First-principles data

With GGA-PBEsol, we obtain for Si5C4Ge [Cm] (remark: doubtful: it includes the strain energy of another functional's geometry) an energy of formation of 0.18 eV/atom.
With GGA-PBE, we obtain for TiHf2ZrS8 [C222] (+1% uniaxial strain parallel to [001]) a longest distance from Hf to its first shell of neighbours of 2.529 Å and a mean transverse strain of -0.426 %.
With GGA-PBEsol, we obtain for PdPtSi [Pm] (+0.75% biaxial strain parallel to (001)) a density of states within about 0.2 eV of the Fermi level of 0.203 states/eV per atom, an energy relative to the unstrained cell of 1.084 meV/atom and a mean in-plane stress, positive in tension of 1.613 GPa.
With GGA-PBE, we obtain for tetragonal lead titanate (+1% biaxial strain parallel to (110)) (remark: doubtful: it relaxed to a cell whose proportions differ from the given one's by over 8%) a hole mass (harmonic mean over directions) of 0.585 m_e, an energy relative to the unstrained cell of 1.428 meV/atom and a mean in-plane stress, positive in tension of 1.579 GPa.
Calculations on Mo2GaC MAX phase [P63/mmc] (+1.2% biaxial strain in the (0001) plane) with r²SCAN+rVV10 yield a density of states within about 0.2 eV of the Fermi level of 0.541 states/eV per atom.
Calculations on LiNaAsPN4 [I-4] with HSE06@PBE yield a computed band gap of 5.47 eV.
Calculations on CdMgSe2 [P3m1] with PET-OMat-S (machine-learned potential) yield a shear modulus (Hill average) of 15.89 GPa, a Young's modulus (Hill average) of 42.53 GPa, an elastic constant C11 of 66.08 GPa, an elastic constant C12 of 35.60 GPa, an elastic constant C13 of 29.89 GPa and an elastic constant C33 of 71.53 GPa.
Calculations on 2H-tungsten diselenide (+0.8% uniaxial strain parallel to [1-100]) with GFN1-xTB (tight binding) (remark: without LO-TO splitting) yield a top optical phonon of 309 cm-1. Measurements on unstrained WSe2 (P63/mmc) find a highest zone-centre phonon of 310 cm⁻¹ (resonant Raman scattering).
Calculations on lonsdaleite (carbon) (-2% biaxial strain parallel to (0001)) with MACE-MPA-0 (machine-learned potential) (remark: without LO-TO splitting) yield a top optical phonon of 1262 cm-1. Experiment gives unstrained C (diamond, Fd-3m) a highest zone-centre phonon of 1332 cm⁻¹ (single crystal, Raman).
Calculations on rock-salt vanadium nitride [Fm-3m] with CHGNet 0.3.0 (machine-learned potential) yield a volume of 8.8 Å³/atom. Experiment gives it a volume of 8.82 Å³/atom (293 K, diffraction).
With GGA-PBEsol, we obtain for GaAl2 [P-3m1] (-2.4% biaxial strain in the (0001) plane) (remark: doubtful) a mean Fermi velocity of 13.16 10⁵ m/s.
Calculations on AlOs2V [Fm-3m] with GGA-PBE yield a lowest optical phonon at the zone centre (negative if imaginary) of 191.0 cm⁻¹.
Calculations on Mg10GeBi [C2] (P = 1.5 GPa) with GGA-PBE yield a longest distance from Ge to its first shell of neighbours of 3.194 Å and a change in volume of -3.477 %.
With r²SCAN, we obtain for Ru3Ge [Pm-3m] a density of states within about 0.2 eV of the Fermi level of 1.134 states/eV per atom, a mean Fermi velocity of 2.871 10⁵ m/s and a spin polarisation near the Fermi level of -6.08 %.
With LDA, we obtain for NbZrSr2O6 [P4/mmm] (P4/mmm before relaxation) a density of states within about 0.2 eV of the Fermi level of 0.250 states/eV per atom.
With HSE06@PBE, we obtain for Al2GaB2N5 [Cm] a computed band gap of 4.32 eV.
Calculations on rhombohedral barium titanate with GGA-PBE yield an energy relative to the C2221 structure of -2.46 meV/atom.
With GGA-PBE, we obtain for Cr3Si-type PtV3 (+3% [001] uniaxial strain, lateral dimensions fixed) a density of states within about 0.2 eV of the Fermi level of 1.423 states/eV per atom, an energy relative to the unstrained cell of 14.27 meV/atom and a uniaxial stress, positive in tension of 10.80 GPa.
With PET-MAD-S 1.6 (machine-learned potential), we obtain for B2 ZnAu [Pm-3m] (+1% biaxial strain parallel to (001)) a volume of 15.6 Å³/atom. In experiments on unstrained ZnAu (Pm-3m), the volume is 16.23 Å³/atom (diffraction).
Calculations on hexagonal close-packed vanadium with GGA-PBE yield a volume of 13.8 Å³/atom. Experiment gives V (Im-3m) a volume of 13.83 Å³/atom (298 K, diffraction).
Calculations on Pb (lead) [Im-3m] with PBEsol+D3(BJ) (remark: doubtful: the cell is unstable against strain in DFT) yield an elastic constant C11 of 41.10 GPa, an elastic constant C12 of 63.16 GPa and an elastic constant C44 of 26.59 GPa.
With MACE-MPA-0 (machine-learned potential), we obtain for Hf4ZrN5 [R-3m] a lowest optical phonon at the zone centre (negative if imaginary) of 69.70 cm⁻¹.
Calculations on CrVO4-type PVO4 [Cmcm] (collinear AFM, moments changing sign from one (001) plane to the next) with GGA-PBEsol yield a net moment of 0.00 μB/atom.
With GGA-PBEsol, we obtain for W3MoO12 [P4] (-2.4% biaxial strain in the (100) plane) (remark: doubtful) a mean electron mass of 0.24 m_e.
Calculations on HfZr3C2N2 [Cm] (-1.5% biaxial strain in the (100) plane) with GGA-PBE yield a longest distance from Zr to its first shell of neighbours of 2.339 Å and a strain normal to the (100) plane of 0.902 %.
With GGA-PBEsol, we obtain for Cd3Mg2O5 [Imm2] a computed band gap of 0.48 eV.
Calculations on CrS2 [P-3m1] with GGA-PBEsol yield a density of states within about 0.2 eV of the Fermi level of 0.658 states/eV per atom, a mean Fermi velocity of 2.716 10⁵ m/s, a spin polarisation near the Fermi level of 85.64 % and a largest spin moment on one atom of 2.220 μB.
Calculations on Mg3PAs [Pmm2] with PET-OMat-S (machine-learned potential) yield a shear modulus (Hill average) of 29.32 GPa and a Young's modulus (Hill average) of 72.98 GPa.
With PET-MAD-S 1.6 (machine-learned potential), we obtain for ferroelectric lithium niobate (+1.5% biaxial strain parallel to (0001)) a volume of 10.8 Å³/atom. When unstrained LiNbO3 (R3c) is measured, the volume is 10.62 Å³/atom (293 K, diffraction).
With GGA-PBEsol, we obtain for SnHfTe4 [Imma] a volume of 31.2 Å³/atom.
Calculations on Hf2ScKO6 [I-42m] with GGA-PBEsol (remark: without LO-TO splitting) yield a top optical phonon of 812 cm-1.
With PBE+D3(BJ), we obtain for SnO2 [P63mc] a density of 6.286 g/cm³, a mean distance to the nearest neighbour of 2.117 Å, a lattice constant a of 3.232 Å, a lattice constant c of 8.804 Å and a mean distance from the O site to its 3 nearest neighbours of 2.118 Å. When SnO2 (cassiterite, P42/mnm) is measured, the density is 6.9 g/cm³ (average for mineral).